Crystal; Symmetry; Case; Theory; Remark; Volume per atom [Å³ per atom]; lab value
CoCu5; Cmmm; at 5 GPa; AM05; -; 10.8; -
foordite (SnNb2O6); -; uniaxial [100] strain of -3.6%; r²SCAN; -; 12.8; unstrained SnNb2O6 (C2/c): volume = 12.87 Å³/atom (diffraction)
CdI2-type MgI2; P-3m1; -; r2SCAN+rVV10; -; 34.4; volume = 34.18 Å³/atom (150 K, diffraction)
Rb2Sc2Bi2Se; I4/mmm; -; GGA-PBEsol; -; 33.8; -
PdAu4Ag3; I4/mmm; +2.4% (001) biaxial strain; GGA-PBEsol; -; 16.6; -
cubic SrVO3; Pm-3m; -; r2SCAN+rVV10; -; 11.2; volume = 11.32 Å³/atom (diffraction)
Ba2CoPtN; P4/mmm; -; PET-OMat-S (machine-learned potential); not the ground state; 23.3; -
HgGaCl4; P-1; +1.2% uniaxial strain along [100]; r2SCAN+D3(BJ); -; 26.9; -
NiAs-type ScTe; P63/mmc; -; rev-vdW-DF2; -; 25.2; -
Mg2LaNi; Cmcm; -; PET-OMat-S (machine-learned potential); -; 22.3; volume = 22.75 Å³/atom (diffraction)
NbIrCuAl5; P3m1; -; TM; -; 15.3; -
LiLa2RuO6; C2/m; -1.2% biaxial strain in the (001) plane; r²SCAN; -; 11.9; unstrained LiLa2RuO6 (P21/c): volume = 12.20 Å³/atom (diffraction)
ScTiPbN; P-3m1; P-3m1-type order, 0% pairs of dissimilar atoms; GGA-PBEsol; -; 15.9; -
Ag2CdGeTe3S; Cm; Cm-type order, 50% pairs of dissimilar atoms; GGA-PBEsol; -; 28.7; -
TaNi; Pmma; -; r²SCAN; -; 14.0; -
W3ZrS7Te; P3m1; -0.8% (0001) biaxial strain; rev-vdW-DF2; -; 19.5; -